First-principles data

Q: What does rMS-RPBEl give for a sheet of MgSn7O8 (space group Amm2) (2 layers)?
A: The calculated energy band gap is 1.60 eV.

Q: What does DFT-HSE06 give for Pb2SnSeTe2 (space group P3m1)?
A: The calculated energy band gap is 0.71 eV.

Task: estimate the DFT-HSE06 result for the (100) surface of WPtAu (space group P4/nmm) (5.5 Å film).
Answer: calculated energy band gap 0.00 eV

Q: What does HISS give for the (010) surface plane of O4TiV (space group P2_1/m) (5.5 Å slab)?
A: The calculated energy band gap is 3.23 eV.

Q: What does PBE0 give for delafossite silver indium oxide (space group R-3m)?
A: The calculated energy band gap is 2.33 eV.
In the lab, it shows a band gap of 2.1 eV (3-layer polytype, powder, diffuse reflectance).

Task: estimate the SCAN result for AgGaSeTe (space group I2_12_12_1) (remark: doubtful: the gap is so narrow that the bands may be crossed or inverted).
Answer: calculated energy band gap 0.06 eV

Q: What does DFT-HSE06 give for the (10-10) surface plane of B6Sc2Ti (space group P6/mmm) (4.6 Å slab)?
A: The calculated energy band gap is 0.00 eV.

Task: estimate the DFT-HSE06 result for the (010) surface plane of ordered Mg0.2Hg0.8Te (space group R3m) (6.9 Å slab) (remark: doubtful: the cell's symmetry or starting geometry may have kept it from a lower structure).
Answer: calculated energy band gap 1.63 eV

Task: estimate the vdW-DF-C09 result for S2Sb4SeTe3 (space group Cm).
Answer: calculated energy band gap 0.60 eV

Q: What does DFT-HSE06 give for a (10-10) surface slab of Fe2Ge (thickness: approx. 11 Å)?
A: The calculated energy band gap is 0.00 eV.

Task: estimate the DFT-HSE06 result for the (001) surface plane of Mo6Ta5Zr (space group Immm) (6.8 Å slab).
Answer: calculated energy band gap 0.00 eV

Q: What does DFT-PBEsol give for the (11-20) surface plane of CuScSe2 (space group P3m1) (15.5 Å slab)?
A: The calculated energy band gap is 0.82 eV.

Q: What does DFT-HSE06 give for INdO4Sb2 (space group P4/mmm)?
A: The calculated energy band gap is 1.37 eV.

Q: What does DFT-r2SCAN give for Ru4IrRhCo8 (space group Pm)?
A: The calculated energy band gap is 0.00 eV.

Q: What does DFT-HSE06 give for the (110) surface plane of AlMnPt2 (space group P4/mmm) (12.1 Å slab) (remark: not the ground state)?
A: The calculated energy band gap is 0.00 eV.

Q: What does SG4 give for AlPd6Sn2 (space group P-62m)?
A: The calculated energy band gap is 0.00 eV.

Q: What does DFT-HSE06 give for the (100) surface plane of CuSScSe (space group C2/m) (6.2 Å slab)?
A: The calculated energy band gap is 1.71 eV.

Q: What does r2SCAN+D3(BJ) give for Ba2BiHg2K2Sb (space group P-4m2)?
A: The calculated energy band gap is 1.00 eV.

Task: estimate the DFT-PBEsol result for the (100) surface of Sr2O5I (space group C2) (13.6 Å film).
Answer: calculated energy band gap 0.00 eV

Q: What does HSE06+D3 give for a 2D form of GaRhSe3 (space group P2_1/m) (1-layer)?
A: The calculated energy band gap is 1.67 eV.

Q: What does HSE03 give for the (010) surface plane of Al2MoTi (space group Imm2) (12.6 Å slab)?
A: The calculated energy band gap is 0.00 eV.

Q: What does mBJ give for NO2TaZn (space group I4/mcm)?
A: The calculated energy band gap is 2.24 eV.

Task: estimate the HISS+SOC result for the (010) surface plane of Cd2MgSTe2 (space group Cm) (11.0 Å slab).
Answer: calculated energy band gap 2.80 eV

Task: estimate the DFT-HSE06 result for Rb4O8I3Cl (space group Imm2).
Answer: calculated energy band gap 2.05 eV